Simulation summary

1. AlBeNi₃Si₅ in P3m1: r2SCAN ΔE_f -0.24 eV per atom
2. Al₁₉Cu₆S₃₂ in Cm: r2SCAN ΔE_f -1.09 eV per atom
3. La₄O₁₀ in C2/m: r2SCAN ΔE_f -2.61 eV per atom
4. Al₃VZr₂ in P4/mmm: r2SCAN ΔE_f -0.38 eV per atom
5. Bi₅TlB₁₀O₂₄ in Pm: HSE06+D3 ΔE_f -2.02 eV per atom
6. CdK₄As₂ in R3̄m: r²SCAN+rVV10 ΔE_f -0.53 eV per atom
7. Mo₃CsSe₃ in P6₃/m: r²SCAN+rVV10 ΔE_f -0.86 eV per atom
8. Sn₁₆Zn₁₅GeAs₈P₂₄ in P1: r²SCANh ΔE_f -0.24 eV per atom
9. Ga₂Pt₉Ta in P3̄m1: r2SCAN ΔE_f -0.59 eV per atom
10. RhGe in Pm3̄m: r2SCAN ΔE_f -0.25 eV per atom [experiment: RhGe (Pnma): formation enthalpy = -110 kJ/mol, or -0.59 eV per atom (by direct synthesis calorimetry)]
11. Mo₂N in I4₁/amd: PBEsol ΔE_f -0.41 eV per atom [experiment: formation enthalpy = -69.61 kJ/mol (powder, 298 K, combustion calorimetry)]
12. La₈Ca₄Te₁₅ in R3m, no spin: r²SCAN+rVV10 ΔE_f -1.71 eV per atom
13. Al₅MgBa₂Si₂ in P4̄m2: r2SCAN ΔE_f -0.32 eV per atom
14. SnNi₃Ge in R3̄m: r2SCAN ΔE_f -0.22 eV per atom
15. Sc29S35 in R-3: r2SCAN ΔE_f -2.13 eV per atom
16. Cr₄O₅F₂ in C2/c: r²SCAN+U+rVV10 ΔE_f -2.38 eV per atom